DFT results

HgMgTe2 in R3m, no. 160
functional: r²SCAN
volume: 34.6 Å³ per atom

Ni2AgCu5 in C2/m
functional: PET-OMat-S (machine-learned potential)
incompressibility: 148 GPa

PdS2O5 in C2/c, no. 15, (010) biaxial strain, ε = +2.4%
functional: evGW0@r²SCAN
theoretical min. direct gap: 3.415 eV

Heusler NbCo2Al in Fm-3m, no. 225, -1.5% uniaxial deformation along [001]
functional: GGA-PBEsol
calculated density: 7.758 g/cc
⟨d_NN⟩: 2.547 angstrom
minimum first-shell distance around Al: 2.547 angstrom
maximum first-shell bond length around aluminum: 2.547 angstrom
average transverse strain: 0.516 %

BeZnSeTe in R3m, no. 160
functional: GGA-PBEsol
remark: without LO-TO splitting
highest Γ-point phonon frequency: 516 cm^-1

Ag2Cu7 in P-31m, no. 162
functional: GGA-PBEsol
theoretical energy band gap: 0.00 eV

Ni7AlGe2 in I4/mmm, no. 139, (001) biaxial strain, ε = -0.75%
functional: MS0
mean density of states in a window of roughly ±0.2 eV centred on E_F: 0.609 states/eV per atom

CdTiO3 in Pnma
functional: mBJ
energy at which optical absorption first reaches 10 per micrometre: 3.487 eV
reflectivity at 589 nm: 17.30 %
refractive index at 589 nm: 2.425
optical constant k at λ = 589 nm: 0.000
refractive index at 193 nm: 1.849
optical constant k at λ = 193 nm: 1.208

SrY2F8 in P4/mmm, no. 123
functional: DFT-LDA
remark: doubtful: it includes the strain energy of another functional's geometry
heat of formation: -4.32 eV per atom

C in C2/m, no. 12, +1% axial strain along [100] at fixed cross-section
functional: HSE
electron effective mass: 0.43 m0
experiment: unstrained C (diamond, Fd-3m): electron mass = 0.386 m_e (single crystal, conductivity, time-resolved cyclotron resonance)

ZnVO3 in R-3, no. 148
functional: PET-OMat-S (machine-learned potential)
incompressibility: 160 GPa

Hf4MnPd3 in P4/mmm, no. 123
functional: GGA-PBEsol
remark: without LO-TO splitting
highest Γ-point phonon frequency: 226 cm^-1

Ba2ZnO3 in Immm
functional: PBEsol+D3(BJ)
volume: 16.8 Å³ per atom
experiment: Ba2ZnO3 (C2/c): volume = 17.36 Å³/atom (diffraction)

Nb2WAl in P4/mmm, no. 123
functional: PET-MAD-S 1.6 (machine-learned potential)
incompressibility: 163 GPa

NaLaTi2O6 in R3, no. 146
functional: r²SCAN
remark: doubtful
electron effective mass: 0.92 m0

Ca2AlGaN2 in I-4m2, no. 119
functional: r²SCAN
volume: 16.0 Å³ per atom